Calculated properties

rev-vdW-DF2 gives trigonal WHf3Se2Te6 (space group P3m1, trigonal) a volume of 27.4 Å³/atom.

vdW-DF-cx gives PdAu (space group R-3m) (+0.5% biaxial strain in the (0001) plane) a density of states within about 0.2 eV of the Fermi level of 0.613 states/eV per atom, a mean Fermi velocity of 5.232 10⁵ m/s, an energy relative to the unstrained cell of 0.659 meV/atom and a mean in-plane stress, positive in tension of 1.240 GPa.

rev-vdW-DF2 gives orthorhombic ordered W0.5Mo0.5O3 (space group Amm2, orthorhombic) (+1.5% (001) biaxial strain) a lattice constant a of 3.820 Å, a lattice constant b of 3.835 Å, a lattice constant c of 14.06 Å, a density of 6.058 g/cm³, a mean distance to the nearest neighbour of 1.823 Å and a shortest distance from W to its first shell of neighbours of 1.712 Å.

WC gives trigonal TaSiC2 (space group P3m1, trigonal) a density of states within about 0.2 eV of the Fermi level of 0.224 states/eV per atom.

PBE+D3(BJ) gives trigonal In2PI (space group P3m1, trigonal) ((0001) plane strained biaxially by +1.6%, remaining dimensions unchanged) a mean distance to the nearest neighbour of 2.877 Å, a shortest distance from I to its first shell of neighbours of 3.089 Å and a longest distance from I to its first shell of neighbours of 3.174 Å.

PET-OMat-S (machine-learned potential) gives monoclinic ruthenium nickel silicide (RuNiSi2) (space group P2_1, monoclinic) (+0.8% (100) biaxial strain) a volume of 12.4 Å³/atom.

LAK gives cubic Mn-Zn compound MnZn3 (space group Pm-3m, cubic) (remark: not the ground state; doubtful) a volume of 14.7 Å³/atom. Experimentally, it has a volume of 14.38 Å³/atom (diffraction).

r2SCAN+D3(BJ) gives trigonal ordered InSe0.75S0.25 (space group P3m1, trigonal) (remark: doubtful) a density of 5.238 g/cm³.

PBE+D3(BJ) gives a sheet of zinc scandium sulfide (ZnSc2S4) a mean distance to the nearest neighbour of 2.395 Å, a height between the outermost atoms of 9.337 Å, a lattice constant a of 3.819 Å and a mean distance from the Sc site to its first shell of neighbours of 2.530 Å.

DFT-PBE predicts that Li2S (space group Fm-3m) (on the lattice of Li2Se) has a hole mass (harmonic mean over directions) of 0.788 m_e.

PET-MAD-S 1.6 (machine-learned potential) predicts that cubic perovskite CsCdF3 (space group Pm-3m) has a volume of 17.9 Å³/atom.

DFT-PBEsol predicts that tetragonal cadmium aluminum indium telluride (CdAlInTe4) (space group I-4, tetragonal) (1 GPa) has a volume of 31.9 Å³/atom.

rigid-ion Morse (force field) gives GeSi3O8 (space group C2) a volume of 14.5 Å³/atom.

DFT-PBEsol predicts that LuHfNO2 (space group Pmma) has a formation energy of -2.53 eV/atom.

PET-MAD-S 1.6 (machine-learned potential) gives HfTa3O8 (space group Pmmm) (-3% uniaxial strain along [010]) an energy relative to the unstrained cell of 13.21 meV/atom and a uniaxial stress, positive in tension of -12.35 GPa.

DFT-PBE gives monoclinic Ga5InP4As2 (space group Cm, monoclinic) an electron effective mass of 0.09 m_e.

MACE-MPA-0+D3(BJ) (machine-learned potential) predicts that monoclinic barium bismuth tantalum oxide (Ba2BiTaO6) (space group P2_1/c, monoclinic) has a volume of 15.9 Å³/atom.

PET-OMat-S (machine-learned potential) predicts that AuBiPI (space group R3m) (remark: doubtful: it relaxed to a cell whose proportions differ from the given one's by over 8%) has a shear modulus (Hill average) of 9.42 GPa, a Young's modulus (Hill average) of 24.36 GPa, an elastic constant C11 of 52.73 GPa, an elastic constant C12 of 36.11 GPa, an elastic constant C13 of 5.66 GPa and an elastic constant C33 of 17.73 GPa.

GLLB-SC gives tetragonal ordered W0.75Mo0.25O3 (space group P4mm, tetragonal) (4 GPa) a computed band gap of 1.85 eV.

DFT-PBEsol gives a sheet of ZrSSe an ionization potential of 6.53 eV.

PET-OMAD-S (machine-learned potential) predicts that cubic cesium thallium bromide (CsTlBr3) (space group Pm-3m, cubic) has a volume of 37.4 Å³/atom.

MACE-MPA-0 (machine-learned potential) gives cubic vanadium platinum silicide (VPtSi) (space group F-43m, cubic) a lowest optical phonon at the zone centre (negative if imaginary) of 211.9 cm⁻¹.

revPBE+D3(BJ) gives tetragonal zinc selenide (ZnSe) (space group P4/nmm, tetragonal) (+3% (001) biaxial strain) a volume of 20.4 Å³/atom. As measured, unstrained ZnSe (F-43m) has a volume of 22.55 Å³/atom (diffraction).

PET-MAD-S 1.6 (machine-learned potential) gives PtGe (space group P213) a formation energy of -0.26 eV/atom. When PtGe (Pnma) is measured, the formation enthalpy is -90.79 kJ/mol (direct synthesis calorimetry).